Calculated properties

HSE06@PBE run on monoclinic caustic soda, (0 1 0)-oriented surface, d_slab = 8.4 Å finished: calculated bandgap energy = 4.31 eV
r²SCAN+D3(BJ) run on SnSSe [P3m1], sheet, 2 layers finished: calculated bandgap energy = 1.07 eV; vs measured: SnSSe (alloy, P-3m1): band gap = 1.59 eV (nanostructure, diffuse reflectance)
GGA-PBE run on NbN (niobium(III) nitride), (11-20)-oriented film, approximately 8 Å thick, with Ta on the outermost Nb sites finished: calculated bandgap energy = 0.00 eV
HSE06@PBE run on indium aluminum nitride (InAlN2), (010)-oriented film, thickness ≈ 12 Å, indices referred to the ordered cell finished: calculated bandgap energy = 2.11 eV
r2SCAN meta-GGA run on GeHf2O8Sn [No. 3] finished: calculated bandgap energy = 3.75 eV
r2SCAN meta-GGA run on GaBi (gallium bismide), (110)-oriented film, approximately 9 Å thick, with Sb on the outermost Bi sites finished: calculated bandgap energy = 0.47 eV
HSE06 hybrid DFT run on Sn2S3Se [Pm], sheet, 3 layers finished: calculated bandgap energy = 1.58 eV
GGA-PBE run on cobalt nickel tin silicide (CoNiSnSi) [No. 99], (1 1 0)-oriented surface, d_slab = 6.8 Å finished: calculated bandgap energy = 0.00 eV